DFT results

At the DFT (PBEsol) level, TeSe in P212121 shows a volume per atom of 28.5 Å³ per atom.
According to EAM (force field), tetragonal Ti$_5$Co$_4$Cu in P4/mmm has a volume per atom of 14.3 Å³ per atom.
According to DFT (PBEsol), tetragonal ZrNbO$_4$ in I4$_1$md has a volume per atom of 12.2 Å³ per atom.
According to WC, stannite Cu2HgGeS4 in I-42m has a volume per atom of 19.8 Å³ per atom. Measurements on it find a volume of 19.84 Å³/atom (diffraction).
According to SevenNet-0 (machine-learned potential), rhombohedral NiAgCu$_4$Al$_2$ in R3m has a volume per atom of 13.0 Å³ per atom.
At the DFT (r2SCAN) level, monoclinic Mg$_4$ZnS$_4$Te in Cm shows a volume per atom of 23.8 Å³ per atom.
According to hybrid DFT (HSE06), tetragonal BaSr$_3$Bi$_2$S in I4mm has a volume per atom of 39.0 Å³ per atom.
According to hybrid DFT (HSE06), tetragonal K$_2$MgSnS$_4$ in I$\bar{4}$2m has a volume per atom of 25.5 Å³ per atom.